DFT results

Calculations on CaLaPTe in R3m, #160 with r²SCAN+rVV10 yield a bulk modulus of 56 GPa.

With r²SCAN, we obtain for CaHfAu₄ in P4/mmm, #123 a bulk modulus of 113 GPa.

With r²SCAN, we obtain for Nb₄Rh₅Zn in P4/mmm, #123 a bulk modulus of 227 GPa.

With r²SCAN, we obtain for Sc₃TaCo₄ in P4/mmm, #123 a bulk modulus of 125 GPa.

Calculations on Rh₂B in Pnnm, #58 with r²SCAN yield a bulk modulus of 254 GPa.

Calculations on MoB (molybdenum monoboride) in I4₁/amd, #141 with r²SCAN yield a bulk modulus of 326 GPa. In the lab, MoB (I41/amd) shows a bulk modulus of 311 GPa (powder, angle-dispersive X-ray diffraction in a diamond anvil cell).

With r²SCAN, we obtain for L21 Cu₂ZnAl in Fm3̄m, #225 a bulk modulus of 137 GPa.

Calculations on Rh₃Cu₅ in R3̄m, #166 with r²SCAN yield a bulk modulus of 196 GPa.

Calculations on Ca3Mg2Fe(CO3)6 in P-1 with r²SCAN+U yield a bulk modulus of 99 GPa.

With r²SCAN, we obtain for RbGaSi₃O₈ in P1̄, #2 a bulk modulus of 56 GPa.

With r²SCAN, we obtain for La₂Ag₂GeSi in P6̄m2, #187 a bulk modulus of 78 GPa.

With r²SCAN, we obtain for CuAuF₄ in P1̄, #2 a bulk modulus of 38 GPa.

With r²SCAN+rVV10, we obtain for BaSnSb₂ in I4/mcm, #140 a bulk modulus of 36 GPa.

With r²SCAN, we obtain for Pb6B10O21 in P-1 a bulk modulus of 43 GPa.

Calculations on CaMg₂MnSe₄ in I4/mmm, #139 with r²SCAN yield a bulk modulus of 63 GPa.

Calculations on HfTa₃Mo₄ in P4/mmm, #123 with r²SCAN yield a bulk modulus of 218 GPa.

Calculations on LaPt2Al9 in I41/amd with r²SCAN yield a bulk modulus of 112 GPa.

With r²SCAN, we obtain for Y₅CuZn₄ in P4/mmm, #123 a bulk modulus of 67 GPa.

With r²SCAN, we obtain for Nd₂MgCu₂ in P4/mbm, #127 a bulk modulus of 59 GPa.

With r²SCAN, we obtain for SrP₂O₆ (strontium metaphosphate) in P2₁/c, #14 a bulk modulus of 52 GPa.

Calculations on Sc₃Ni₂In in P4/mmm, #123 with r²SCAN yield a bulk modulus of 96 GPa.

With r²SCAN, we obtain for ScHf₃Al₈ in R3m, #160 a bulk modulus of 120 GPa.

With r²SCAN, we obtain for AuCu3-type ScIn₃ in Pm3̄m, #221 a bulk modulus of 65 GPa.

With r²SCAN+U, we obtain for Na4CoTeO6 in P2/c a bulk modulus of 80 GPa.

Calculations on Sr₂PdPt₃ in R3̄m, #166 with r²SCAN yield a bulk modulus of 120 GPa.

Calculations on ThTl₃ in Pm3̄m, #221 with r²SCAN yield a bulk modulus of 66 GPa.

With r²SCAN, we obtain for LaInO3 in P63/mmc a bulk modulus of 141 GPa.

With r²SCAN, we obtain for Ru2PdZn9 in P4/mmm a bulk modulus of 147 GPa.

Calculations on La₆RuZn₅ in Immm, #71 with r²SCAN yield a bulk modulus of 55 GPa.

With r²SCAN, we obtain for NiRh4Zn5 in P4/mmm a bulk modulus of 191 GPa.

With r²SCAN+U, we obtain for Co₅Mn₃O₁₆ in Cm, #8 a bulk modulus of 156 GPa.

Calculations on CaMgAsBr in R3̄m, #166 with r²SCAN+rVV10 yield a bulk modulus of 30 GPa.